Crystal  Symmetry  Case  Theory  Theoretical energy band gap [eV]  experimental value
MgZn3S4  P3m1  -1.5% biaxial strain in the (0001) plane  HSE  3.61  Zn0.75Mg0.25S (alloy, P63mc): band gap 3.95 eV (film, 300 K, optical transmission)
B2 RuAl  Pm3̄m, no. 221  -  optB86b-vdW  0.00  band gap 0 eV (metallic, no gap)